First-principles data

Compound; Symmetry; System; Functional; ΔHf [eV per atom]; experiment
ordered K1.5Na0.5O; P4/nmm, no. 129; -; hybrid DFT (HSE06); -0.99; -
Mn4FeIr; P4/mmm; -; DFT (r2SCAN); -0.20; -
TaCoGe; Pnma, no. 62; -; DFT (r2SCAN); -0.36; -
SrCu(SeO3)2; C2/c, no. 15; -; DFT (r2SCAN); -1.44; -
TbScSeS2; Cmcm; -; DFT (r2SCAN); -2.20; -
Ga(SO4)F; P1, no. 1; -; r2SCAN+rVV10; -1.88; -
ordered Sr0.5Ca0.5Ga2; P-6m2, no. 187; -; DFT (r2SCAN); -0.57; -
Rb2NaLuF6; Fm-3m, no. 225; -; DFT (PBE); -3.30; -
Er3Nb2B10; P6/mmm, no. 191; without spin polarization; DFT (PBE); -0.71; -
Na2H2S3O10F2; P2/c, no. 13; -; r2SCAN+rVV10; -1.66; -
FeB2O4; C2221; -; r2SCAN+U; -2.30; -
CaPd3Ga2; Imma; no spin; DFT (r2SCAN); -0.82; -
RuIr3; Pm-3m, no. 221; -; DFT (PBE); -0.04; -
FeOsCl8; P2; -; r2SCAN+U+rVV10; -0.74; -
YNi2Sn; P6_3/mmc, no. 194; -; DFT (r2SCAN); -0.51; -
Be4OF6; P4_2/nmc, no. 137; -; r2SCAN+rVV10; -3.38; -
Ta5Ga3; I4/mcm, no. 140; -; DFT (PBE); -0.25; formation enthalpy = -226.4 kJ/mol (powder, direct synthesis calorimetry at 1373 K)
Mg2(OH)4·7H2O; P2, no. 3; -; r2SCAN+rVV10; -1.31; -
BC4N; P3m1, no. 156; -; hybrid DFT (HSE06); -0.29; -
Rb2Mg(CO3)2; R-3m; -; DFT (r2SCAN); -2.02; -
MnVS2; P6_3mc, no. 186; -; DFT (r2SCAN); -1.17; -
Hf3Sn; Pm-3n, no. 223; -; DFT (r2SCAN); -0.24; -
Gd2CuGe6; C2/m, no. 12; -; r2SCAN+rVV10; -0.53; -
jacutingaite-type HgPd2Se3; -; -; DFT (r2SCAN); -0.37; -
Ni2Ir2Be3B; Cmmm; -; DFT (PBE); -0.46; -
Cd5(BO3)3Cl; Cm, no. 8; -; DFT (r2SCAN); -1.87; -
Cs2HfCl6; Fm-3m; -; DFT (PBE); -2.08; -
clinopyroxene MgFeSi2O6; C2/c; -; r2SCAN+U; -2.80; MgFeSi2O6 (hypersthene, Pbca): formation enthalpy = -658.6 kcal/mol
CdTiO3; R3c; -; DFT (r2SCAN); -2.52; CdTiO3 (R-3): formation enthalpy = -1231 kJ/mol (298 K, Barin's thermochemical tables)
Si2B2O7; C2; no spin; DFT (r2SCAN); -2.75; -
HfBBi; P-3m1; -; r2SCAN+D4; -0.60; -
Ac2NiCoO6; R-3; -; PBE+U; -2.44; -